Calculated properties

AgAuSb2Te4 in C2/c was studied in DFT (r2SCAN), where its calculated band gap E_g equals 0.66 eV.
Re3H in R-3c (gap: HSE06) was studied in r2SCAN, with independent particles, where its thickness needed to block 193 nm light to OD 3 equals 34 nm, its n (film, λ = 193 nm) equals 1.46 and its Im(ñ) of the film at 193 nm equals 3.11.
Mg5Zn2Se7 in P3m1 was studied in r2SCAN+rVV10, where its net spin moment equals 0.00 μ_B/atom.
Within LDA against the same mixture relaxed again, BeGa2GeN4 in P-42m (compare: mixture) is found to have an energy above the competing phase assemblage in the local-density approximation of 31 meV atom⁻¹.
Within DFT (r2SCAN), the (101) surface of HfTaNi in P4/mbm (no spin) is found to have a work function φ of 3.99 eV.
Within hybrid DFT (HSE06), Cu2Zn3O5 in I-4m2 (temperature: 300) is found to have a relative weight of the four-phonon channel in the scattering of phonons that carry heat, from HSE06-based Boltzmann transport at 300 K of 8.6 %, a Λ at κ_cum/κ_L = 0.5 (HSE06 phonon BTE, 300 K) of 41.7 nm and a HSE06 isotope effect P = κ_pure/κ_nat − 1 on the lattice thermal conductivity at 300 K of 6.2 %.
Measurements on WO3 (P21/c) find a size of the birefringence of 0.42 (single crystal, 298 K, maximum birefringence, modified Chaulnes method) and a refractive index of 2.5 (single crystal, 298 K, mean of principal indices, modified Chaulnes method). Within r2SCAN+U, of the electrons alone, at long wavelengths, WO3 in I41md is found to have an optical birefringence of 0.086 and a refractive index of 2.067.
GdAlO3 perovskite in Pnma (temperature: 300) was studied in Boltzmann equation in r2SCAN (remark: without scattering by spins), where its BTE-calculated mean phonon thermal conductivity κ_ph at 300 K using the r²SCAN functional equals 10.17 W/m·K, its minimum over directions of the r2SCAN lattice thermal conductivity (LTC) at 300 K equals 9.00 W/m·K and its κ_L,max/κ_L,min at 300 K (r2SCAN, BTE) equals 1.25.
Within r2SCAN+DMFT at 600 K, paramagnetic, with an assumed rate for phonons, LiNi8O9 in R-3 (double counting: following, bands: r2scan, kelvin: 600) is found to have a ρ(T = 600 K) calculated within DMFT of 462 uOhm cm and a DMFT Seebeck coefficient at 600 K of 70 μV/K.
Within r2SCAN+rVV10, ScSnSe3 in P-31m is found to have a formation energy per atom of -1.07 eV/atom.
Within r2SCAN, from the optical spectrum, Sr3La2O5 in I4/mmm is found to have a Drude plasma frequency of 2.91 eV.
Within DFT (r2SCAN), Zr5Ge3 in P63/mcm is found to have a shear modulus of elasticity of 80 GPa and an E of 200 GPa.
Within DD-r2SCANH with spin-orbit coupling, Li2MgTa2Nb2O8 in P2/m is found to have a calculated band gap E_g of 2.49 eV.
Ba2GeSb4S10 in P42/mbc was studied in r2SCAN+rVV10, where its calculated minimum direct band gap equals 1.41 eV.
The (100) surface plane of Sr2LaGeN in Pnma was studied in DFT (r2SCAN), where its ionization energy equals 1.80 eV.
Sr4Pt6O19 in I23 (wavelength: 633, thickness: 10) was studied in DFT (PBEsol), where its CIE b* equals -9, its CIELAB chroma equals 14, its α_sol (flat surface) equals 76 %, its daylight transmittance at a film thickness of 10 nm equals 76 %, its width of the photon-energy interval showing hyperbolic behaviour equals 0.00 eV and its ΔR between polarizations at 633 nm equals 0 points.
KGaGeAs2 in R3m (temperature: 300) was studied in Boltzmann equation in r2SCAN+rVV10, where its BTE-calculated mean phonon thermal conductivity κ_ph at 300 K using the r²SCAN functional equals 6.38 W/m·K, its vdW-corrected r2SCAN phonon thermal conductivity κ_ph in the direction of poorest heat conduction at 300 K equals 3.64 W/m·K, its lattice thermal conductivity anisotropy κ_max/κ_min at 300 K (dispersion-corrected r2SCAN) equals 2.1, its mean relative phonon linewidth at 300 K (dispersion-corrected r2SCAN) equals 1.1 % and its proportion of κ_L due to wave-like phonon tunnelling at 300 K (Boltzmann equation, r2SCAN) equals 1.55 %.
Within r2SCAN, from the optical spectrum, Ba3ScTe5 in P63/mcm is found to have a Drude plasma frequency of 2.69 eV.
InGa2N3 in Cmc21 (temperature: 300) was studied in r2SCAN+rVV10, where its lattice contribution to the thermal conductivity at 300 K, maximized over direction (Boltzmann equation, r2SCAN functional) equals 71.25 W/m·K, its isotropic average of the lattice thermal conductivity tensor at 300 K without isotopic disorder (phonon Boltzmann equation, r2SCAN meta-GGA) equals 72.30 W/m·K, its four-phonon scattering fraction for heat-carrying modes at 300 K from the Boltzmann transport equation with r2SCAN equals 3.4 %, its MFP below which phonons contribute 50% of κ_lat at 300 K (r²SCAN, BTE) equals 437.0 nm, its a-axis lattice thermal conductivity at 300 K (r2SCAN, phonon BTE) equals 64.51 W/m·K and its phonon thermal conductivity along b at 300 K from r²SCAN Boltzmann transport calculations equals 69.05 W/m·K.
In the lab, LiC (Immm) shows a volume of 11.99 Å³/atom (diffraction). Within DFT (r2SCAN), LiC in Cmcm is found to have an average volume per atom of 8.3 A^3/atom.
Within DFT (r2SCAN), the (33-1) surface plane of Zn2BeTe3 in Cc is found to have a surface energy σ of 0.35 J/m2.
The (10-11) surface plane of CsK8Br in R3m was studied in r2SCAN+rVV10, where its surface energy σ equals 0.15 J/m2.
Within r2SCAN, intrinsic part, bands filled at 300 K, CaBi2 in Cmcm is found to have an unconventional spin Hall conductivity (r²SCAN, spin polarisation along the spin flow) of 311 ħ/e S/cm and a spin Hall conductivity (r2SCAN) of 395 ħ/e S/cm.
Ba3LaZr2Ti2N8 in C2/m was studied in r2SCAN+rVV10, where its smallest principal plasma frequency ħω_p equals 1.82 eV, its intermediate-to-maximum principal plasma frequency ratio equals 0.96, its α_sol (flat surface) equals 75 %, its daylight transmittance at a film thickness of 10 nm equals 79 %, its plasmonic quality factor −ε_1/ε_2 at 1550 nm equals 1.08 and its reflectivity at 1550 nm equals 52 %.
TiSi39C40 in Pm was studied in hybrid DFT (HSE06), where its average volume per atom equals 10.3 A^3/atom.
Sc3Pt8In19 in P63/mmc (without spin polarization) was studied in DFT (r2SCAN), where its ρ equals 9.86 g/cc, its energy of cohesion equals 4.01 eV/atom and its DOS(E_F) equals 0.34 per eV per atom.
Within DFT (r2SCAN), Ba2Ag7 in Cmcm is found to have a width of the photon-energy interval showing hyperbolic behaviour of 0.00 eV, a CIELAB chroma of 8, a perceptual lightness L* of 83, a CIELAB a* of 0.00, a CIE b* of 8 and a smallest principal plasma frequency ħω_p of 2.60 eV.
LiY6Al3S14 in P3 was studied in r2SCAN with the gap of HSE06, with independent particles, where its Im(ñ) of the film at 193 nm equals 1.78 and its n (film, λ = 193 nm) equals 2.66.
Ta18Pt2AlSb3 in P-3 was studied in r2SCAN+rVV10, where its shear modulus of elasticity equals 90 GPa and its E equals 237 GPa.
RhHg3 in Cmmm was studied in r2SCAN+rVV10, where its net spin moment equals 0.00 μ_B/atom.
Within phonons alone in r2SCAN, at 300 K, LiPd2Ga in I4/mmm is found to have an electron mean free path λ at 300 K (r2SCAN) of 25.2 nm.
zinc-blende Ge0.5Si0.5 in F-43m was studied in hybrid DFT (HSE06), where its average volume per atom equals 21.4 A^3/atom.